wurtzite CdTe (P63mc, No. 186), under uniaxial strain of +1% in the [0001] direction, other dimensions fixed
functional: HSE06
remark: without LO-TO splitting
maximum zone-center phonon frequency (no LO-TO splitting): 137 cm⁻¹
experiment: unstrained CdTe (F-43m): highest zone-centre phonon = 141 cm⁻¹ (Raman scattering)

TaMoRu3Co3 (P4mm)
functional: PBEsol
remark: without LO-TO splitting
maximum zone-center phonon frequency (no LO-TO splitting): 243 cm⁻¹